DFT results

We ran r2SCAN on Ca₅AgAu₂ [I4/mcm] and found that its mean Bader basin volume V_Bader of Ca is 17.3 Å³, its mean Bader basin volume V_Bader of Ag is 56.9 Å³ and its mean Bader basin volume V_Bader of Au is 41.5 Å³.

When Tl₂AgMnBr₆ [C2/m] is calculated with r2SCAN+U+rVV10, the ΔHf is -0.9 eV per atom.

We ran r2SCAN on NbVNiIr [Pmmm] and found that its DOS at EF is 0.68 per eV per atom.

We ran r2SCAN on Lu₃TaO₇ [C222₁] and found that its electron effective mass me* along the c direction is 0.89 m_0, its electron effective mass along b is 2.9 m_0 and its a-axis electron effective mass is 4.0 m_0.

We ran r2SCAN on V4GaC3 [P63/mmc] and found that its occupation n_3d per V atom is 3.8, its barycentre of the filled part of the V 3d band referenced to the Fermi energy is -3.27 eV, its occupation n_4s per Ga atom is 1.2, its barycentre of the filled part of the Ga 4s band referenced to the Fermi energy is -6.75 eV, its occupation n_4p per Ga atom is 2.3 and its barycentre of the filled part of the Ga 4p band referenced to the Fermi energy is -3.67 eV.

When Sr3YbIrO6 [R-3c] is calculated with r2SCAN, the ΔE to next VB (same spin) is 0.00 eV.

We ran r2SCAN on Ni6Cu5Al [Immm] and found that its worst-axis resistivity scaling figure of merit ρ0 × λ is 10.9 ×10⁻¹⁶ Ω m².

We ran r2SCAN on Sc7SnS5 [Cmcm] and found that its DOS at EF is 0.74 per eV per atom.

When Ba₃Pt₃Zn [C2/m] is calculated with r2SCAN, the closest Pt–Zn contact distance is 2.61 Å, the nearest-neighbour spacing d(Pt–Pt) is 2.88 Å and the closest Ba–Pt contact distance is 3.20 Å.

When Ca2MnPt3 [R-3m] is calculated with r2SCAN, the closest Mn–Pt contact distance is 2.63 Å and the closest Ca–Pt contact distance is 3.06 Å.

When HfZrFe₂ [P4/mmm] is calculated with r2SCAN, the ΔHf is -0.1 eV per atom.

When YTi2Rh3 [P4/mmm] is calculated with r2SCAN, the ε1 at 633 nm is 3.6 and the dielectric loss factor ε″ at 633 nm wavelength is 20.

When La11Ni4Zn9 [Cmmm] is calculated with r2SCAN, the closest La–Ni contact distance is 2.79 Å, the closest Ni–Zn contact distance is 2.81 Å, the nearest-neighbour spacing d(Zn–Zn) is 2.81 Å and the closest La–Zn contact distance is 3.18 Å.

When tetragonal strontium nickel tungstate is calculated with HSE06, the calculated smallest direct gap is 4.38 eV and the calculated energy gap including spin-orbit interaction is 4.30 eV. Measurements on it find an optical gap of 3.17 eV (from a Tauc plot for direct transitions, at room temperature, by diffuse reflectance, on a powder) and a band gap of 3.3 eV (powder, UV-vis diffuse reflectance).

When Na₂MgS₂ [Ibam] is calculated with r2SCAN + SOC, the r2SCAN band gap with spin-orbit coupling is 3.45 eV.

When La3AuO6 [P2/m] is calculated with r2SCAN, the modulus of rigidity (G) is 44.7 GPa, the Young's modulus (Y) is 120 GPa, the negative ratio of transverse to axial strain is 0.34, the calculated density is 7.59 g/cm^3, the inverse volume compressibility is 115 GPa and the A^U is 2.5.

When Ca2WMoO6 [C2/m] is calculated with r2SCAN+U, the mean atomic volume is 12 Å^3/atom.

We ran r2SCAN+rVV10 on Cs2NbSe2S [C2/m] and found that its electron effective mass m* is 1.70 m_0.

When Co4ZnGe6 [I-42m] is calculated with r2SCAN, the Zn quadrupolar coupling constant CQ (absolute value) is 14.0 MHz and the highest ν_NQR(Zn) is 4.20 MHz.

We ran r2SCAN on Ta₂BP [P6₃/mmc] and found that its optical absorption per unit volume of a small spherical particle in water between 400 and 700 nm is 12 μm²/μm³ and its optical absorption per unit volume of a small spherical particle in water between 700 and 1350 nm is 4.8 μm²/μm³.

When YCuSnSe₃ [P2₁/m] is calculated with r2SCAN+rVV10, the ΔHf is -1.1 eV per atom.

When La₂AgAl₅ [Cmcm] is calculated with r2SCAN, the second-order elastic constant C11 is 107 GPa, the second-order elastic constant C12 is 62.1 GPa, the second-order elastic constant C13 is 49.9 GPa, the second-order elastic constant C22 is 103 GPa, the second-order elastic constant C23 is 30.3 GPa and the second-order elastic constant C33 is 144 GPa.

We ran r2SCAN on TaNi₃S₄ [P4̄3m] and found that its DOS at EF is 0.32 per eV per atom.

We ran r2SCAN on InGa₁₄Sn [Amm2] and found that its average partial charge on indium by Bader partitioning is 0.26 e, its average partial charge on gallium by Bader partitioning is -0.03 e and its average partial charge on tin by Bader partitioning is 0.10 e.

When Ba₂Pd₈P [Amm2] is calculated with r2SCAN (remark: metallic, and in good metals electrons carry most of the heat), the Pugh ratio (K/G) is 2.78, the vl is 4.15 km s⁻¹, the transverse sound velocity is 2.05 km s⁻¹, the mean sound velocity vm is 2.30 km s⁻¹, the Debye temperature TD is 254 K and the minimal lattice thermal conductivity (k_min) is 0.63 W/(m·K).

We ran r2SCAN on Ag₄AuF [P4/mmm] and found that its ε″ (interband, 3 eV) is 5.5 and its ε″ (interband, 5 eV) is 3.7.

When BaSrLaNbO6 [P222] is calculated with HSE06, the calculated band-gap energy is 4.7 eV.

We ran r2SCAN+U on MnGeTeO₆ [P3̄1c] and found that its TCW is -21 K.

We ran r2SCAN on La2Cu4AgGe3 [P-4m2] and found that its lanthanum 5d density of states at the Fermi energy per eV per lanthanum atom is 0.52, its lanthanum 4f density of states at the Fermi energy per eV per lanthanum atom is 0.083, its copper 3d density of states at the Fermi energy per eV per copper atom is 0.11, its silver 4d density of states at the Fermi energy per eV per silver atom is 0.045, its germanium 4s density of states at the Fermi energy per eV per germanium atom is 0.020 and its germanium 4p density of states at the Fermi energy per eV per germanium atom is 0.35.

When La2InSi2 [P4/mbm] is calculated with r2SCAN, the ε″ (interband, 3 eV) is 16 and the ε″ (interband, 5 eV) is 7.4.

When WPd₄Cu [Pmmm] is calculated with r2SCAN, the principal EFG component Vzz at the W site is 8.67 ×10²¹ V/m², the tungsten electric field gradient (EFG) asymmetry parameter is 0.48, the principal EFG component Vzz at the Cu site is 0.85 ×10²¹ V/m², the copper electric field gradient (EFG) asymmetry parameter is 0.80, the Cu quadrupolar coupling constant CQ (absolute value) is 4.51 MHz and the highest ν_NQR(Cu) is 2.49 MHz.

We ran r2SCAN on RhZnGa₂ [Cmcm] and found that its average partial charge on rhodium by Bader partitioning is -0.90 e, its average partial charge on zinc by Bader partitioning is 0.35 e and its average partial charge on gallium by Bader partitioning is 0.27 e.